DFT results

Within mTASK, monoclinic benzene (C<sub>6</sub>H<sub>6</sub>) (+1.5% biaxial strain in the (001) plane) is found to have a theoretical energy gap of 5.79 eV. Within HSE03, hexagonal Ge<sub>2</sub>Mn<sub>3</sub>Sn in P6/mmm, No. 191 is found to have a theoretical energy gap of 0.00 eV. orthorhombic Cd<sub>2</sub>CuGaS<sub>4</sub> in Pmn2<sub>1</sub>, No. 31 (on the lattice of CuCd2GaSe4) was studied in M11, where its theoretical energy gap equals 6.48 eV. Co3PtGe4 in C2/m was studied in PBEsol, where its theoretical energy gap equals 0.00 eV. B20 NiSi in P2<sub>1</sub>3, No. 198 (+3% shear strain between [001] and [110]) was studied in r²SCAN, where its theoretical energy gap equals 0.00 eV. In the lab, unstrained NiSi (Pnma) shows a band gap of 0 eV (a metal, no gap). Within mBJ, monoclinic Mg<sub>3</sub>O<sub>8</sub>Si<sub>2</sub>Sn in C2/m, No. 12 (+2% biaxial strain in the (100) plane) is found to have a theoretical energy gap of 3.29 eV. Within DD-RSH-CAM, InNbO4 in P2/c (-1% biaxial strain in the (001) plane) is found to have a theoretical energy gap of 5.89 eV. monoclinic Mg<sub>4</sub>O<sub>16</sub>Te<sub>3</sub>W in C2, No. 5 was studied in GLLB-SC, where its theoretical energy gap equals 4.88 eV. Within HSE12, monoclinic C<sub>2</sub>Lu<sub>2</sub>N<sub>4</sub>O in C2/c, No. 15 (-1.5% biaxial strain in the (001) plane) is found to have a theoretical energy gap of 5.33 eV. rhombohedral Al<sub>2</sub>Co<sub>4</sub>FeW in R-3m, No. 166 was studied in LAK, where its theoretical energy gap equals 0.00 eV. Within GW (G₀W₀@HSE06), triclinic F<sub>3</sub>Ge<sub>3</sub>O<sub>4</sub>P in P1, No. 1 is found to have a theoretical energy gap of 6.91 eV. Within MS-PBEl, monoclinic Co<sub>2</sub>Pt in C2/m, No. 12 (no spin) is found to have a theoretical energy gap of 0.00 eV. triclinic C<sub>13</sub>H<sub>16</sub>Ru in P-1, No. 2 (at 8 GPa) was studied in HSE06+D3(BJ), where its theoretical energy gap equals 4.19 eV. RbZnBi in P4/nmm was studied in PBEsol, where its theoretical energy gap equals 0.00 eV. Within GW (G₀W₀@r2SCAN), rhombohedral AgIO<sub>2</sub>Sr<sub>2</sub> in R-3m, No. 166 is found to have a theoretical energy gap of 4.27 eV. Within HISS, hexagonal FeNb<sub>6</sub>Sb<sub>2</sub> in P-62m, No. 189 is found to have a theoretical energy gap of 0.00 eV. triclinic S<sub>4</sub>SnTe in P-1, No. 2 (P-1 order with 50% unlike pairs) was studied in HSE06+D3, where its theoretical energy gap equals 1.87 eV. Within HSE06+D3, monoclinic IOSc in C2/m, No. 12 (-3% biaxial strain in the (100) plane) is found to have a theoretical energy gap of 2.98 eV. Within HSE06, rhombohedral O<sub>3</sub>RuTi in R3c, No. 161 is found to have a theoretical energy gap of 1.40 eV. Within r²SCAN, trigonal C<sub>6</sub>HfSi<sub>2</sub>Ti<sub>3</sub> in P3m1, No. 156 (+2.4% uniaxial strain along [11-20]) is found to have a theoretical energy gap of 1.03 eV. Within PBEsol, cubic F<sub>3</sub>HLi<sub>4</sub> in Pm-3m, No. 221 is found to have a theoretical energy gap of 6.86 eV. tetragonal BiO<sub>4</sub>Y in I4<sub>1</sub>/amd, No. 141 (-1.6% biaxial strain in the (001) plane) was studied in r²SCAN, where its theoretical energy gap equals 1.36 eV. orthorhombic IrRu<sub>5</sub>TaTi in Pmm2, No. 25 (on the lattice of TiTaIrCo5) was studied in HSE06, where its theoretical energy gap equals 0.00 eV. triclinic C<sub>52</sub>H<sub>32</sub>N<sub>6</sub> in P-1, No. 2 was studied in rVV10, where its theoretical energy gap equals 1.33 eV. tetragonal Co<sub>2</sub>FeNi in I-4m2, No. 119 was studied in HSE12, where its theoretical energy gap equals 0.00 eV. monoclinic Co<sub>2</sub>NiRhW<sub>2</sub> in C2, No. 5 (+1.6% biaxial strain in the (001) plane, other dimensions held) was studied in r²SCAN, where its theoretical energy gap equals 0.00 eV. monoclinic Ca<sub>2</sub>GaPd<sub>6</sub> in C2/m, No. 12 (+1% uniaxial strain along [100]) was studied in HSE06, where its theoretical energy gap equals 0.00 eV. Within HSE06+D3(BJ), trigonal NbSSe<sub>7</sub>W<sub>3</sub> in P3m1, No. 156 is found to have a theoretical energy gap of 0.00 eV. Within PBEsol, monoclinic Cu<sub>2</sub>HfScSi<sub>2</sub> in P2<sub>1</sub>/m, No. 11 (+2.4% biaxial strain in the (100) plane) is found to have a theoretical energy gap of 0.00 eV. Within LDA, Mo3Cr2 in P4/mmm (+2.4% uniaxial strain along [001]) is found to have a theoretical energy gap of 0.00 eV. Within MN12-SX, tetragonal AgCu in P4/mmm, No. 123 (+1% uniaxial strain along [100]) is found to have a theoretical energy gap of 0.00 eV. Within HSE06, monoclinic Te<sub>4</sub>V<sub>2</sub>Zr in C2/m, No. 12 is found to have a theoretical energy gap of 0.00 eV.